First-principles data

monoclinic Al₁₄Ca₁₃ (111) (C2/m) / r2SCAN / surface energy 0.78 J/m2
Ti5Hg2C3 (R-3m) / PBEsol / enthalpy of formation -0.74 eV/atom
monoclinic Pb₂S₈Zr₃ (C2/m) / r2SCAN / D_calc 4.71 g/cm3 / E_hull (compound itself excluded from the hull) 24 meV/atom / cohesive energy (E_coh) 5.00 eV/atom
cubic MgN₄Ti₃ (Pm3̄m) / r²SCAN+rVV10 / K0 274 GPa
cubic F₆FeKRb₂ / r²SCAN+U / shear modulus of elasticity 18 GPa / elastic modulus (E) 47 GPa
orthorhombic Au₃Ca₃In (Pnma) / r²SCAN+rVV10 / D_calc 8.18 g/cm3 / E_hull (compound itself excluded from the hull) -7 meV/atom / cohesive energy (E_coh) 3.75 eV/atom / DOS(EF) 0.44 per eV per atom
Ba2LuSbO6 (Fm-3m) / r²SCAN+U, at the ground state's structure / Ce(III) 5d level depth below EC (est.) -0.61 eV
rhombohedral Ba₆Mo₃O₁₈S (R3) / HSE06 / calculated SOC-corrected band gap 4.13 eV / D_calc 5.81 g/cm3 / E_hull (compound itself excluded from the hull) 142 meV/atom
hexagonal Al₃C₈V₁₂ (P6₃/mcm), Clᵢ center / r2SCAN / binding energy of a single interstitial Cl atom -2.48 eV / relaxation volume Ω_rel of an interstitial chlorine atom 15.7 Å^3 / change in the cell's net magnetic moment due to a single chlorine interstitial 0.00 Bohr magnetons
tetragonal CdSe₄Zn₃ (I4̄2m) / HSE06 with spin-orbit coupling / calculated VBM–CBM gap 2.02 eV [observed: CdSe4Zn3 (alloy, F-43m): band gap = 2.46 eV (film, 15 K, photoluminescence)]
hexagonal RuSb₃Zr₅ (112̄2) (P6₃/mcm) / r2SCAN / surface energy 1.20 J/m2
monoclinic Ge₂Lu₂O₇ (C2/m) / G0W0 from r²SCAN / calculated electronic energy gap Eg in the G0W0 approximation 6.62 eV
trigonal La₃STe₂ (112̄0) (P3̄m1) / r2SCAN (remark: on (11−20), with the saddle 0.23 eV below the gas) / r2SCAN activation energy for H₂ dissociation from the gas phase 0 eV
orthorhombic AgPS (Pbcn) / r2SCAN / D_calc 4.54 g/cm3 / E_hull (compound itself excluded from the hull) 22 meV/atom / cohesive energy (E_coh) 3.24 eV/atom
BiAl53N54 (R3) / r2SCAN / enthalpy of formation -1.56 eV/atom
Y2MoTe3O12 (Pnma) / HSE06+D3 / calculated VBM–CBM gap 4.19 eV